Simulation summary

Pb1 S3 V1 (space group P63/mmc)
functional: DFT (PBE)
mass per unit volume: 5.705 g/cm^3
mean nearest-neighbour distance: 2.550 angstrom
cell length a: 6.583 angstrom
cell length c: 5.495 angstrom
average of the 12 shortest interatomic distances from the Pb site: 3.309 angstrom

Pd3 Ru1 (space group Pm-3m)
functional: DFT (PBEsol)
lowest ω_opt(Γ) (< 0 if imaginary): 163.6 cm-1

Ga1 In1 S1 Te1 (space group Pm), under biaxial strain of +2.4% in the (001) plane
functional: HSE06@PBE
theoretical VBM–CBM gap: 1.29 eV

O6 Sn1 Sr2 Ti1 (space group P4mm), under biaxial strain of +2.25% in the (001) plane
functional: DFT (LDA)
theoretical VBM–CBM gap: 2.94 eV

C1 N2 Nb2 Ta1 (space group Immm)
functional: DFT (PBEsol)
cell length a: 3.119 angstrom
b lattice parameter: 4.398 angstrom
cell length c: 9.349 angstrom
mass per unit volume: 10.54 g/cm^3
mean nearest-neighbour distance: 2.179 angstrom
shortest center-to-vertex distance in the Ta coordination polyhedron: 2.192 angstrom

LaY2ScO6 (space group P3m1)
functional: PW91
theoretical Eg (direct): 3.847 eV

WMoSe4 (space group P-6m2)
functional: HSE06@PBE
theoretical VBM–CBM gap: 1.19 eV
experiment: Mo0.5W0.5Se2 (monolayer, P63/mmc): optical gap = 1.57 eV (monolayer, 300 K, photoluminescence)

As1 B4 N3 (space group P-6m2), constrained to the B4N3P lattice
functional: rev-vdW-DF2
remark: doubtful: the gap is so narrow that the bands may be inverted
electron effective mass m*: 0.09 m0

AgCuO4 (space group Imma)
functional: MACE-MPA-0 (machine-learned potential)
enthalpy of formation: 0.01 eV per atom

Hf2 O6 Ti1 (space group I4/mmm)
functional: DFT (PBE)
remark: doubtful: it includes the strain energy of another functional's geometry
enthalpy of formation: -3.12 eV per atom

C1 Ge1 Si2 (space group Pmn21), (001) in-plane biaxial strain of -2.25%, no out-of-plane cell relaxation
functional: DFT (PBE)
electronic DOS in a window of about ±0.2 eV centered on the Fermi energy: 0.129 states/eV per atom
average in-plane stress (tensile positive): -6.532 GPa

Al1 Bi1 O3 (space group R32), constrained to the InAlO3 lattice
functional: PBE+rVV10L
theoretical Eg (direct): 1.075 eV

cotunnite-type BaBr2, 2 GPa
functional: HSE06@PBE
theoretical VBM–CBM gap: 5.16 eV

ordered W0.75Mo0.25O3 (space group Amm2), -2.4% uniaxial deformation along [010]
functional: DFT (PBE)
remark: doubtful
harmonic average of the effective mass of holes over crystal directions: 1.643 m0

Nb1 O8 Ti2 V1 (space group Cm), under biaxial strain of -1% in the (001) plane
functional: PET-OMat-S+D3(BJ) (machine-learned potential)
strain-induced change in total energy: 2.660 meV/atom
average in-plane stress (tensile positive): -3.367 GPa

Al2 B2 O7 Sr1 (space group R32), constrained to the BaAl2B2O7 lattice
functional: DFT (r2SCAN)
remark: doubtful
harmonic average of the effective mass of holes over crystal directions: 4.830 m0